First-principles data

Formula, Symmetry, experiment, Functional, Volume [Å3/atom]
VH2, I4/mmm, VH2 (Fm-3m): volume = 6.49 Å³/atom (diffraction), r2SCAN, 7